Compound & Theory & Atomic volume [A^3/atom] & measured \\
\hline
chlorargyrite (silver chloride) & PW91 & 21.9 & volume 21.33 Å³/atom (diffraction) \\